Computed values

Q: What does PET-OMAD-S+D3(BJ) (machine-learned potential) give for scheelite-type calcium molybdenum oxide?
A: The mean atomic volume is 12.4 A^3/atom.
Experiment gives CaMoO4 (I41/a) a volume of 12.98 Å³/atom (diffraction).